First-principles data

Calculations on AlAs7In6 [I-4m2] (-4.5% [110] uniaxial strain, lateral dimensions fixed) with PBE+D4 (remark: doubtful: the gap is so narrow that the bands may be crossed or inverted) yield a computed smallest direct gap of 0.044 eV.

With HSE06@PBE, we obtain for Ga3AlO6 [Cm] (-2% uniaxial strain along [010]) a computed smallest direct gap of 4.756 eV. When Al0.5Ga1.5O3 (alloy, monoclinic beta, C2/m) is measured, the band gap is 5.15 eV (film, XPS energy loss onset).

With r²SCAN, we obtain for ordered Ge0.5Si0.5C [R3m] a computed smallest direct gap of 3.123 eV.

With r2SCANh, we obtain for alpha-sodium metavanadate (biaxially strained by +2% in the (001) plane) a computed smallest direct gap of 4.416 eV. Experiment gives unstrained NaVO3 (C2/c) a band gap of 3.1 eV (powder, 295 K, diffuse reflectance).

With PBE0@PBE, we obtain for BaF4Pb [R-3m] a computed smallest direct gap of 7.079 eV.

Calculations on ordered In0.5Al0.5P [P3m1] with GW (G0W0@PBE) yield a computed smallest direct gap of 2.353 eV. When In0.5Al0.5P (alloy, F-43m) is measured, the smallest direct gap is 2.69 eV (film, 5 K).

Calculations on a sheet of BiSb5Te9 with WC yield a computed smallest direct gap of 0.922 eV.

Calculations on a sheet of Hf2S8SnTi with HSE06 yield a computed smallest direct gap of 1.547 eV.

With PBEsol0, we obtain for enargite AsCu3S4 (biaxially strained by +1.6% in the (001) plane) a computed smallest direct gap of 1.604 eV. When unstrained AsCu3S4 (Pmn21) is measured, the smallest direct gap is 1.44 eV (optical and photocurrent spectra).

With PBEsol0, we obtain for AgBaNaSe4Sn [C2] (under 4 GPa pressure) a computed smallest direct gap of 2.637 eV.

Calculations on ordered Mg0.5Zn0.5S0.25Te0.75 [Pm] (biaxially strained by +0.8% in the (001) plane) with HSE06@PBE yield a computed smallest direct gap of 1.375 eV.

With GW (G0W0@PBEsol), we obtain for PbBr2 [R-3m] a computed smallest direct gap of 3.642 eV. As measured, PbBr2 (Pnma) has a band gap of 4.23 eV (from exciton spectrum).